{"formula": "TaW2", "sg": "Fd-3m", "xc": "r²SCAN", "magnetic moment per atom [μB/atom]": 0.00}
{"formula": "ScAl3C3", "sg": "Pnma", "xc": "r²SCAN", "V/N [Å³/atom]": 11.6, "lab value": "ScAl3C3 (P63/mmc): volume = 11.68 Å³/atom (diffraction)"}
{"formula": "tetragonal GeLi2S4Yb", "sg": "I-42m", "xc": "r²SCAN+rVV10", "V/N [Å³/atom]": 19.2}
{"formula": "orthorhombic Ba2BiSbSr2Te", "sg": "Pmc21", "xc": "r²SCAN+rVV10", "bulk elastic modulus [GPa]": 28}
{"formula": "Ni2SiTe4", "sg": "Pm", "xc": "r²SCAN+rVV10", "formation enthalpy [eV atom⁻¹]": -0.21}
{"formula": "monoclinic O2PdRu", "sg": "P21/m", "xc": "r²SCAN", "V/N [Å³/atom]": 11.7}
{"formula": "rhombohedral Ba3IrO6", "sg": "R-3", "xc": "HSE06", "computed minimum vertical gap between the valence and conduction bands [eV]": 1.95}
{"formula": "hexagonal GaNi(20-21)", "sg": "P6/mmm", "case": "spin polarization neglected", "xc": "r²SCAN", "WF [eV]": 4.62}
{"formula": "cubic Mn3Si(211)", "sg": "Pm-3m", "xc": "r²SCAN", "surface energy per unit area [J/m^2]": 1.98}
{"formula": "triclinic Al2O6RuV", "sg": "P1", "xc": "r²SCAN+U", "formation enthalpy [eV atom⁻¹]": -2.59}
{"formula": "ScMnInBi3", "sg": "P4/nmm", "xc": "r²SCAN+rVV10", "largest local moment [μ_B]": 4.01, "magnetic polarization J [T]": 0.00, "modulus of the electron spin polarization P(EF) [%]": 0.00, "magnetic energy difference ΔE = E_other − EFM (lowest-energy other order) [meV per magnetic atom]": -105}
{"formula": "MnF", "sg": "R-3m", "xc": "HSE06", "computed minimum vertical gap between the valence and conduction bands [eV]": 2.28, "density ρ [g/cc]": 4.00, "energy relative to the most stable decomposition products [meV atom⁻¹]": 221}
{"formula": "L10 HgPt", "xc": "r²SCAN", "V/N [Å³/atom]": 17.6, "lab value": "volume = 16.88 Å³/atom (diffraction)"}
{"formula": "tetragonal H5IrO4Th3", "sg": "P4/mmm", "xc": "r²SCAN+rVV10", "density ρ [g/cc]": 10.87, "cohesive energy (E_coh) [eV atom⁻¹]": 6.03, "density of states at the Fermi level [per eV per atom]": 0.019}
{"formula": "tetragonal ClF5", "sg": "I4", "xc": "diffusion Monte Carlo on cohesion (with LDA's fixed nodes)", "DMC cohesive energy [eV atom⁻¹]": 1.30}
{"formula": "Ni2B", "sg": "I4/mcm", "case": "(101) surface, no spin", "xc": "r²SCAN", "WF [eV]": 4.89}
{"formula": "tetragonal CoFePt2", "sg": "P4/mmm", "xc": "r²SCAN", "density ρ [g/cc]": 15.36, "cohesive energy (E_coh) [eV atom⁻¹]": 5.48, "density of states at the Fermi level [per eV per atom]": 0.419}
{"formula": "Sc4PtGa3", "sg": "Amm2", "xc": "r²SCAN", "remark": "the magnetic order is undecided", "magnetic moment per atom [μB/atom]": 0.07}
{"formula": "orthorhombic MnO4Ti", "sg": "Pmn21", "xc": "r²SCAN+U", "largest local moment [μ_B]": 2.58, "magnetic polarization J [T]": 0.00, "magnetic energy difference ΔE = E_other − EFM (lowest-energy other order) [meV per magnetic atom]": -16}
{"formula": "triclinic GeNiO5Ru", "sg": "P-1", "xc": "r²SCAN+U", "largest local moment [μ_B]": 1.67, "magnetic polarization J [T]": 0.00, "magnetic energy difference ΔE = E_other − EFM (lowest-energy other order) [meV per magnetic atom]": -17}
{"formula": "tetragonal Ga2HfIn", "sg": "P4/mmm", "xc": "r²SCAN", "formation enthalpy [eV atom⁻¹]": -0.07}
{"formula": "monoclinic Al3Cu2GaP2Se4", "sg": "C2", "xc": "r²SCAN+rVV10", "bulk elastic modulus [GPa]": 80}
{"formula": "CsBiMoSe5", "sg": "P21", "xc": "r²SCAN", "magnetic moment per atom [μB/atom]": 0.00}
{"formula": "trigonal MoO6SiSr", "sg": "P-31c", "xc": "r²SCAN", "V/N [Å³/atom]": 12.7}